Calculated properties

Experiment gives Sc2Si2O7 (C2/m) a volume of 11.47 Å³/atom (diffraction). At the GGA-PBEsol level, thortveitite (Sc2Si2O7) (C2/m) shows a volume per atom of 11.5 Å³/atom. According to MACE-MPA-0 (machine-learned potential), In₂PSr₄ (I4₁/amd) has a volume per atom of 37.8 Å³/atom. At the GGA-PBEsol level, IrMo₅ (Amm2) shows a volume per atom of 15.2 Å³/atom. When AgInO2 (R-3m) is measured, the volume is 14.63 Å³/atom (diffraction). According to r²SCAN, delafossite AgInO2 (R-3m) has a volume per atom of 14.8 Å³/atom. At the r2SCAN+rVV10 level, MoSe₆W₂ (P6̄m2) (pressurized to 1.5 GPa) shows a volume per atom of 20.6 Å³/atom. According to r²SCAN, GeNi₂ (P4/nmm) has a volume per atom of 12.1 Å³/atom. At the TPSS level, BaO₈SrW₂ (I4̄) shows a volume per atom of 16.1 Å³/atom. According to MACE-MPA-0 (machine-learned potential), Co₆IrPt (P6̄m2) has a volume per atom of 12.0 Å³/atom. According to PET-OMat-S (machine-learned potential), CoPrSi (P4/nmm) (remark: doubtful: it relaxed to a cell whose proportions differ from the given one's by over 8%) has a volume per atom of 19.5 Å³/atom. At the PET-OMat-S+D3(BJ) (machine-learned potential) level, BrSbSe (P3m1) shows a volume per atom of 29.6 Å³/atom. At the r2SCAN+D3(BJ) level, MoSSe₃Te₂W₂ (P1) (Cm ordering, 42% unlike pairs) shows a volume per atom of 21.7 Å³/atom. According to PET-OMat-S (machine-learned potential), Pb₆S₂SeTe₃ (Pmmm) (biaxially strained by +0.75% in the (001) plane) has a volume per atom of 32.3 Å³/atom. At the EAM (force field) level, CoNi (Pmma) (pressurized to 10 GPa) shows a volume per atom of 10.5 Å³/atom. At the GGA-PBEsol level, Al₁₂NbTiW₂ (Pmmm) (uniaxial strain ∥ [100]: +1%) shows a volume per atom of 15.2 Å³/atom. According to PET-OMAD-S (machine-learned potential), Hf3CdC2 (P63/mmc) (+0.8% biaxial strain in the (11-20) plane) has a volume per atom of 15.7 Å³/atom. At the r²SCAN level, As₂TeZr₂ (Immm) shows a volume per atom of 26.5 Å³/atom.